Calculated properties

compound, symmetry, system, theory, remark, atomic volume [Å³/atom], experiment
Pd4AuIn, P-1, -, r2SCAN, -, 16.0, -
Nb6Mn4AgPd, I4/mmm, -, r2SCAN, -, 15.2, -
MgYPt2Al2, P-3m1, -, r2SCAN, -, 18.2, -
KAgCdS2, P2/c, -, AM05, -, 26.5, -
K2GaH5, P4/mmm, -, LDA, -, 13.8, -
NiIn2, Fm-3m, under biaxial strain of -1% in the (001) plane, PBEsol, -, 19.0, -
La2AgAuIn2Ga4, C2, under biaxial strain of +0.8% in the (001) plane, r2SCAN, -, 22.4, -
Hg3ZnSe4, Amm2, at p = 2 GPa, r2SCAN, -, 26.8, -
ScZr3Al2, P-4m2, -, MACE-MPA-0 (machine-learned potential), -, 21.6, -
wurtzite AlSb, -, under biaxial strain of -0.75% in the (0001) plane, PBEsol, -, 29.0, unstrained AlSb (F-43m): volume 28.86 Å³/atom (diffraction)
Ga5AlP2As4, R3, +1.2% uniaxial strain along [1-100], GAM, -, 23.4, -
CdZnSeTe, R3m, under biaxial strain of +1.6% in the (10-10) plane, Stillinger-Weber (force field), -, 28.6, -
ZrSn2S4Se2, P3m1, +3% uniaxial deformation along [11-20], rVV10, -, 24.8, -
LuNbO4, C2/m, -, PET-OMAD-S+D3(BJ) (machine-learned potential), -, 14.6, -
Pd2AuCu3, P4/mmm, -, HSE06, -, 13.9, -
OsInO4, P21/c, -, r2SCAN, "doubtful: the cells may be in different spin or electronic states, so their differences needn't come from the stated change", 11.8, -
LaCr2Si2C, P4/mmm, -, r2SCAN, -, 14.5, -
delafossite CuGaO2, R-3m, -, PBEsol, -, 10.9, volume 11.32 Å³/atom (diffraction)
ZnIn2GeO6, R3, -, r2SCAN, -, 11.2, -
La4S2TeSeH4, C2/m, under biaxial strain of +2.4% in the (001) plane, mBEEF, -, 20.5, -
ZrNb2CN2, I4mm, -, r2SCAN, -, 11.4, -
Ca2LaNbO6, R3, -2% biaxial strain in the (0001) plane, LDA, -, 13.5, -
CaPdAg4, F-43m, under biaxial strain of -1% in the (111) plane, SCAN+rVV10, -, 18.6, -
DyY2Si6, R-3m, -, PET-OMat-S (machine-learned potential), -, 19.1, -
TiAg2Al, Fm-3m, -, PBEsol, -, 16.1, -
MgSr2Sb2, P-3m1, -, r2SCAN0, -, 34.5, -
KIBr2, P63/mmc, -, SCAN, -, 48.0, -
Zn2SbBr, P-4m2, -, r2SCAN, -, 28.3, -
LaYAg2Te4, P21, -, HISS, -, 31.7, -
Cs2Sn2Cl5I, Amm2, under biaxial strain of +2% in the (001) plane, PBEsol, -, 36.9, -
Ti3SeO5, P31m, -, HSE06+D3, -, 15.0, -
Ta3NbMo2, P4/mmm, -, HISS+SOC, -, 17.0, -